Calculated properties

compound, space group, system, functional, remark, result, lab value
SiTe6Ti2, C2/m, under biaxial strain of -1% in the (001) plane, rev-vdW-DF2, -, calculated VBM–CBM gap 0.00 eV, -
MoSe4W, -, isolated sheet, SCAN, -, E_vac − E_CBM 3.85 eV, -
CrRu3Si4, R3, -, PET-OMat-S (machine-learned potential), -, ΔHf -0.52 eV per atom, -
As2Ni2Rb, I4/mmm, -, SevenNet-0 (machine-learned potential), doubtful: it relaxed to a cell whose proportions differ from the given one's by over 8%, polycrystalline shear modulus in the Voigt-Reuss-Hill approximation 19.72 GPa; Young's modulus (Voigt–Reuss–Hill average) 51.41 GPa; single-crystal elastic constant C11 98.11 GPa; single-crystal elastic constant C12 39.79 GPa; single-crystal elastic constant C13 34.24 GPa; single-crystal elastic constant C33 37.58 GPa, -
Cu2GeV, P4/mmm, -, DFT-r2SCAN, -, ΔHf -0.06 eV per atom, -
Na3Bi2, C2/c, -2.4% uniaxial strain along [100], DFT-PBEsol, -, mean atomic volume 29.6 A^3/atom, -
B20 GeRu, P213, -, MACE-MPA-0 (machine-learned potential), -, polycrystalline shear modulus in the Voigt-Reuss-Hill approximation 87.08 GPa; Young's modulus (Voigt–Reuss–Hill average) 223.8 GPa; single-crystal elastic constant C11 246.2 GPa; single-crystal elastic constant C12 137.4 GPa; single-crystal elastic constant C44 119.4 GPa, -
IrPtW2, Pmm2, -, MACE-MPA-0 (machine-learned potential), -, bulk modulus 349 GPa, -
N5Ti4Zr, I4/m, uniaxial strain ε = -4.5% along [100], MACE-MPA-0 (machine-learned potential), -, "E_strained − E_unstrained 29.21 meV atom⁻¹; σ (uniaxial, tension positive) -21.25 GPa", -
Ge4HoIn2Ni4, I-42m, -, DFT-PBE, -, mean atomic volume 17.1 A^3/atom, -
FeB-type titanium monosilicide, Pnma, [010]–[100] shear strain: +1.2%, DFT-PBE, -, average distance from each atom to its closest neighbor 2.485 Å; minimum first-shell distance around Ti 2.567 Å; distance from Ti to its farthest first-shell neighbor 2.769 Å, -
BeP2Sc2Se, P-6m2, -, DFT-PBEsol, -, calculated VBM–CBM gap 0.30 eV, -
BaCrO3, Pm-3m, in the BaMoO3 lattice, DFT-r2SCAN, -, bulk modulus 111 GPa, -
Al7AsP6, R3m, -, GFN1-xTB (tight binding), -, single-crystal elastic constant C44 31.95 GPa; Hill-averaged Poisson ratio 0.275; empirical-model Hv 5.506 GPa; isotropic aggregate VP 6.877 km s⁻¹; vt (polycrystal) 3.832 km s⁻¹; θD from the mean sound velocity 457.0 K, -
GeO4Si, P321, at a pressure of 3 GPa, SevenNet-l3i5 (machine-learned potential), -, mean atomic volume 16.1 A^3/atom, -
baddeleyite-type NbNO, P21/c, -, PBE0@PBE, -, calculated lowest direct bandgap 3.815 eV, "NbNO (P21/c): optical gap = 2.1 eV (at an unstated temperature, on a film)"
Au2BiGaNd2, P-6m2, -, PET-OMat-S (machine-learned potential), -, bulk modulus 67 GPa, -
Al2NP, P3m1, -, PET-OMat-S (machine-learned potential), doubtful: it includes the strain energy of another functional's geometry, ΔHf -0.49 eV per atom, -
bcc magnesium, -, -, DFT-PBEsol, -, mean atomic volume 22.5 A^3/atom, Mg (P63/mmc): volume = 23.24 Å³/atom (diffraction)
hcp silver, P63/mmc, under biaxial strain of +0.75% in the (11-20) plane, rVV10, -, electronic DOS in a window of about ±0.2 eV centered on the Fermi energy 0.294 states/eV per atom; mean Fermi velocity ⟨vF⟩ 13.27 10⁵ m/s; E_strained − E_unstrained 0.948 meV atom⁻¹; mean in-plane stress (negative in compression) 1.047 GPa, -
GeHf2O8Si, I-4, under biaxial strain of -0.8% in the (001) plane, SevenNet-l3i5 (machine-learned potential), -, E_strained − E_unstrained 1.781 meV atom⁻¹; mean in-plane stress (negative in compression) -3.502 GPa, -
CdO2Zn, R3m, -, PBE+D3(BJ), -, mean atomic volume 14.3 A^3/atom, -
CsCl-type RuTi, -, -, PW91, -, ΔHf -0.76 eV per atom, formation enthalpy = -154 kJ/mol (calorimetry)
CuI2Li, P4/mmm, -, SevenNet-l3i5 (machine-learned potential), without LO-TO splitting, highest phonon wavenumber at q = 0 (without LO–TO splitting) 189 cm^-1, -